DFT results

Q: What does LDA give for ScAgO2 in R-3m, No. 166?
A: The volume is 12 Å³/atom.

Q: What does PBEsol give for Co4N in Pm-3m, No. 221?
A: The volume is 10 Å³/atom.

Task: estimate the LDA result for Si6C5Ge in P3m1, No. 156.
Answer: volume 12 Å³/atom

Experimentally, TiSrO3 (Pm-3m) has a volume of 11.91 Å³/atom (diffraction).
Task: estimate the WC result for cubic TiSrO3 in Pm-3m, No. 221.
Answer: volume 12 Å³/atom